First-principles data

Measurements on unstrained CdAl2S4 (tetragonal, I-4) find a band gap of 4.2 eV (approximate). With DD-r²SCANH, we obtain for CdAl₂S₄ in I4̄ (in the CdAl₂Se₄ lattice) a theoretical energy gap of 4.12 eV.
Calculations on K₂CuGaF₆ in C2/m with HSE06 yield a theoretical energy gap of 4.64 eV.
Calculations on Sc3Ru2Si in P4/mmm (on the lattice of Sc3Ru2Ga) with HSE06 yield a theoretical energy gap of 0.00 eV.
When Ga2Te2Se (defect zincblende, vacancies without long-range order, F-43m) is measured, the band gap is 1.27 eV (optical transmission and reflectance). With r2SCAN, we obtain for Ga₂Te₂Se in I4₁md a theoretical energy gap of 1.28 eV.
With rSCAN, we obtain for LiSrP in P6̄m2 a theoretical energy gap of 1.14 eV.
In the lab, unstrained AgAlO2 (orthorhombic β, Pna21) shows a band gap of 2.95 eV. Calculations on AgAlO2 in P63/mmc (+2.25% uniaxial strain along [1-100], other dimensions held) with DD-RSH-CAM yield a theoretical energy gap of 3.42 eV.
With rSCAN, we obtain for AlBAsSb in Pmm2 (under uniaxial strain of +3% in the [001] direction) a theoretical energy gap of 0.00 eV.
Calculations on VTiCN in I4₁md with r2SCAN yield a theoretical energy gap of 0.00 eV.
With sX-LDA, we obtain for BaPtZnIn in R3m a theoretical energy gap of 0.00 eV.
Calculations on Ca₂Pd₃Al in R3̄m with HSE06 yield a theoretical energy gap of 0.00 eV.
Calculations on Ti₄SiCN₂ in Pmm2 with HISS yield a theoretical energy gap of 0.00 eV.
With DD-RSH-CAM, we obtain for TeAsI in P3m1 a theoretical energy gap of 1.34 eV.
In the lab, unstrained Al4C3 (R-3m) shows a band gap of 2.3 eV (single crystal, optical absorption). With RS-DDH, we obtain for rhombohedral Al₄C₃ (under uniaxial strain of +2% in the [112̄0] direction) a theoretical energy gap of 1.90 eV.
Calculations on YGa2AlN4 in Pmm2 (on the lattice of ScGa2AlN4) with DD-PBE0 yield a theoretical energy gap of 3.30 eV.
With HSE06, we obtain for Cu3InGa2Te6 in Cm a theoretical energy gap of 0.00 eV.
With PBEsol+SOC, we obtain for MnPd3 in R-3m a theoretical energy gap of 0.00 eV.
Calculations on MgZn₂WO₆ in R3 with M06-SX yield a theoretical energy gap of 4.76 eV.
Calculations on Ag2B2Te3Se in C2 with optB88-vdW yield a theoretical energy gap of 1.11 eV.
Calculations on LaHf₂Cd₃In₆ in C2/m (in the LaHf₂Zn₃In₆ lattice) with HSE06 yield a theoretical energy gap of 0.00 eV.
Measurements on BeS (F-43m) at ambient pressure find a band gap of 5.5 eV. With r2SCAN, we obtain for wurtzite BeS in P6₃mc (at p = 8 GPa) a theoretical energy gap of 3.82 eV.
With HSE06, we obtain for CaBaTi₂O₆ in Amm2 a theoretical energy gap of 3.60 eV.
Calculations on VSe₂ in R3m (at p = 2 GPa) with HSE06+D3(BJ) yield a theoretical energy gap of 0.31 eV.
With PBEsol, we obtain for Ca₂SSe in P4/mmm a theoretical energy gap of 2.00 eV.
Calculations on MgC₂ in P4₂/mnm (under biaxial strain of +1.6% in the (110) plane) with HLE17 yield a theoretical energy gap of 3.63 eV.